{"compound": "Al1 Gd1 Li2 Nb20 O32", "space_group": "P1, #1", "method": "r2SCAN", "mean atomic volume [Å³ per atom]": 13.2}
{"compound": "HfPt", "space_group": "P63/mmc", "method": "r2SCAN", "mean atomic volume [Å³ per atom]": 20.2, "measured": "HfPt (Pm-3m): volume 16.85 Å³/atom (diffraction)"}
{"compound": "copper hafnium nitride (CuHf2N3)", "space_group": "R-3m, #166", "system": "neutral N monovacancy (V_N), in the nitrogen-rich limit", "method": "r2SCAN", "energy of formation [eV]": 3.75}
{"compound": "Ni1 O4 Sb1", "space_group": "I4_1md, #109", "method": "r2SCAN", "mass per unit volume [g/cm3]": 6.44, "energy above the convex hull of competing phases [meV per atom]": 30, "atomisation energy per atom [eV per atom]": 4.43, "density of states at the Fermi energy [per eV per atom]": 0.07}
{"compound": "ordered Hg0.5Zn0.5Te", "space_group": "I-42d, #122", "method": "DD-RSH-CAM with spin-orbit coupling", "calculated bandgap [eV]": 1.04}
{"compound": "cesium beryllium titanium sulfide (Cs2BeTiS4)", "space_group": "Fddd, #70", "method": "r2SCAN", "heat of formation [eV per atom]": -1.55}
{"compound": "MgRhSb", "space_group": "F-43m", "system": "(111) surface", "method": "RPBE", "H adsorption energy (RPBE) [eV]": -0.41}
{"compound": "mercury tin selenide (HgSn12Se24)", "space_group": "R-3, #148", "method": "r2SCAN+rVV10", "shear modulus G [GPa]": 14, "E-modulus [GPa]": 37}